Simulation summary

K1 Na1 O1 (P4/nmm, #129) was studied in r²SCAN, where its volume equals 16.2 Å³/atom.

Within r²SCAN, Ba10 N30 Ta8 Th5 W2 (I4/m, #87) is found to have a shear modulus of 69 GPa and a Young's modulus of 176 GPa.

Within HSE, I1 Mg1 P1 Sr1 (P3m1, #156) is found to have a calculated band gap of 2.84 eV.

SrMg4Ge3 (P4/mmm) was studied in r²SCAN, where its net magnetic moment equals 0.00 μB/atom.

Within r²SCAN+U, Ba7ZnFe8As16O44 (Pm) is found to have a formation energy of -1.91 eV/atom.

Within HSE, Cu1 Fe1 Mo2 O8 (C2/c, #15) is found to have a largest atomic moment of 4.02 μB, a magnetisation of 0.00 T and a lead of parallel spins over the best other order of -2 meV per magnetic atom.

Within r²SCAN+U, Ba4 F2 Fe3 Ga1 La2 O12 (Pmma, #51) is found to have a bulk modulus of 122 GPa.

N1 O47 Si15 Ta1 Ti8 (P1, #1) was studied in GGA-PBEsol, where its formation energy equals -2.87 eV/atom.

The (011) surface of Ti3BO (Pmn21) was studied in r²SCAN, where its surface energy equals 2.47 J/m2.

zinc diphosphide (Pna2_1, #33) was studied in HSE, where its calculated least direct gap equals 2.55 eV. Measurements on ZnP2 (P43212) find a smallest direct gap of 2.46 eV (at an unstated temperature).

Cd2 Te3 Zn1 (Cc, #9) was studied in r²SCAN+rVV10, where its formation energy equals -0.52 eV/atom.

the Ir3 Ni13(111) surface (Amm2, #38) was studied in RPBE, where its adsorption energy of O by RPBE equals 0.25 eV, its adsorption energy of C by RPBE equals 1.82 eV and its adsorption energy of C less that of O by RPBE equals 1.58 eV.

the Be2 C7 Si2 Zr4(0001) surface (P-3m1, #164) was studied in r²SCAN, where its surface energy equals 1.72 J/m2.

Within r²SCAN, LiSiB6 (Imma) is found to have a volume of 8.9 Å³/atom.

Within r²SCAN+rVV10, the beta-caesium tin iodide(211) surface is found to have a surface energy of 0.21 J/m2.

Within r²SCAN+rVV10, InGeTe2 (R-3m) is found to have an elongation of the equilibrium shape of 1, a flatness of the equilibrium shape of 1.04, a share of the equilibrium shape on its main form of face of 21 %, a mean surface energy of the equilibrium shape of 0.39 J/m², a formation energy of a 5 nm particle of -0.109 eV per atom and a sphericity of the equilibrium shape of 0.97.